{"compound": "TaW3Se8", "space_group": "Imm2", "system": "+1.5% uniaxial strain along [100], other dimensions held", "method": "r²SCAN+D3(BJ)", "computed band gap [eV]": 0.0}
{"compound": "Ta2WMoSe8", "space_group": "P-6m2", "method": "vdW-DF3-opt1", "density of states within about 0.4 eV of the Fermi level [states/eV per atom]": 0.375}
{"compound": "Ag2ZrCl6", "space_group": "R-3", "method": "r²SCAN+D3(BJ)", "remark": "doubtful", "mean electron effective mass [electron masses]": 1.67}
{"compound": "Zn3CuS4", "space_group": "P-43m", "method": "PBEsol+DMFT", "largest lasting moment of a d shell in the paramagnet [μB]": 0.054, "largest instantaneous moment of a d shell [μB]": 0.461, "mass enhancement of the quasiparticles": 1.029}
{"compound": "Cd3HgS3Se", "space_group": "Amm2", "method": "r²SCAN", "mean electron effective mass [electron masses]": 0.09}
{"compound": "Cs2KInH4", "space_group": "Cm", "method": "r²SCAN", "mean electron effective mass [electron masses]": 0.62}
{"compound": "monoclinic BaBiO3", "space_group": "C2/m", "system": "+3% (001) biaxial strain", "method": "r²SCAN", "volume [Å³ per atom]": 17, "measured": "unstrained BaBiO3 (C2/m): volume = 16.42 Å³/atom (diffraction)"}
{"compound": "CdHgZn2Te4", "space_group": "Pm", "system": "+2.4% (001) biaxial strain", "method": "r²SCANh", "computed smallest direct gap [eV]": 1.063}
{"compound": "Tl2PbF2I4", "space_group": "I4/mmm", "method": "LDA", "computed band gap [eV]": 0.3}
{"compound": "MnNi7", "space_group": "Fm-3m", "system": "at 4 GPa", "method": "GGA-PBEsol", "density of states within about 0.2 eV of the Fermi level [states/eV per atom]": 1.249, "spin polarisation near the Fermi level [%]": -52.31, "largest spin moment on one atom [μB]": 3.115}
{"compound": "AgAl2S3I", "space_group": "Cm", "method": "LDA", "mean electron effective mass [electron masses]": 0.25}
{"compound": "Cd2InSbO6", "space_group": "R3", "method": "GGA-PBEsol", "remark": "doubtful", "static dielectric constant": 15}
{"compound": "Sc2CoAl", "space_group": "P4/mmm", "system": "in the unit cell of Sc2CoIn", "method": "HSE", "net magnetic moment [μB per atom]": 0.3}
{"compound": "C23H11F5Te2S2", "space_group": "P-1", "method": "HSE06+D3(BJ)", "remark": "without LO-TO splitting", "highest zone-center phonon frequency [cm⁻¹]": 3277}
{"compound": "MgAlInHfO6", "space_group": "R3", "method": "MACE-MPA-0 (machine-learned potential)", "remark": "without LO-TO splitting", "highest zone-center phonon frequency [cm⁻¹]": 672}
{"compound": "InGa2Al4N7", "space_group": "R3m", "method": "PET-MAD-S 1.6 (machine-learned potential)", "lowest optical phonon at the zone centre (negative if imaginary) [cm⁻¹]": 64.07}
{"compound": "PtPd5", "space_group": "P-62m", "method": "BEEF-vdW", "volume [Å³ per atom]": 16}
{"compound": "Fe2Pt6CuAg", "space_group": "Cm", "method": "rSCAN", "density of states within about 0.2 eV of the Fermi level [states/eV per atom]": 0.558, "spin polarisation near the Fermi level [%]": -35.48, "largest spin moment on one atom [μB]": 3.356}
{"compound": "FeSn2", "space_group": "I4/mcm", "system": "-2.4% biaxial strain in the (001) plane", "method": "WC", "volume [Å³ per atom]": 18, "measured": "unstrained FeSn2 (I4/mcm): volume = 18.92 Å³/atom (295 K, diffraction)"}
{"compound": "CaFe2Si2", "space_group": "I4/mmm", "system": "-3% uniaxial strain along [001]", "method": "r²SCAN", "remark": "doubtful", "volume [Å³ per atom]": 15}
{"compound": "V3WCN2", "space_group": "Imm2", "system": "(010) in-plane biaxial strain of +2.4%, no out-of-plane cell relaxation", "method": "r²SCAN", "computed band gap [eV]": 0.0}
{"compound": "CsGaCl3", "space_group": "Pm-3m", "method": "MACE-MPA-0 (machine-learned potential)", "shear modulus (Hill average) [GPa]": 12.67, "Young's modulus (Hill average) [GPa]": 33.57, "elastic constant C11 [GPa]": 46.57, "elastic constant C12 [GPa]": 24.50, "elastic constant C44 [GPa]": 13.90, "Poisson's ratio (Hill average)": 0.324}
{"compound": "LiH3NI", "space_group": "P21", "method": "HSE06+D3", "computed band gap [eV]": 5.2}
{"compound": "Na3Cu3Zn2NiO6", "space_group": "P31m", "method": "r²SCAN", "formation energy [eV per atom]": -1.1}
{"compound": "MgGeAs2", "space_group": "I-42d", "system": "+2.4% (100) biaxial strain", "method": "r²SCAN", "volume [Å³ per atom]": 25}
{"compound": "MoNi7", "space_group": "P-6m2", "system": "+1% (0001) biaxial strain", "method": "r²SCAN", "lattice constant a [Å]": 5.051, "lattice constant c [Å]": 4.036, "density [g/cm³]": 9.439, "mean distance to the nearest neighbour [Å]": 2.486, "shortest distance from Mo to its first shell of neighbours [Å]": 2.504, "longest distance from Mo to its first shell of neighbours [Å]": 2.525}
{"compound": "Au2ZnSiS3Te", "space_group": "Cm", "system": "in the unit cell of Au2CdSiS3Te", "method": "GGA-PBEsol", "remark": "doubtful: the gap is so narrow that the bands may be inverted", "hole mass (harmonic mean over directions) [m_e]": 0.402}
{"compound": "LiBiOSe", "space_group": "P4/nmm", "method": "HSE", "computed smallest direct gap [eV]": 2.166}
{"compound": "TiPt3S8", "space_group": "C2/m", "method": "rVV10", "mean distance from the Ti site to its 6 nearest neighbours [Å]": 2.465}
{"compound": "HgSn4Se5", "space_group": "R-3m", "method": "GGA-PBEsol", "volume [Å³ per atom]": 26}
{"compound": "chalcopyrite ZnSiAs2", "system": "-2.4% (110) biaxial strain", "method": "HSE", "strain normal to the (110) plane [%]": 1.529}
{"compound": "Co2Ag2Ir3", "space_group": "Cm", "system": "+1.6% biaxial strain in the (001) plane", "method": "HISS", "net magnetic moment [μB per atom]": 0.9}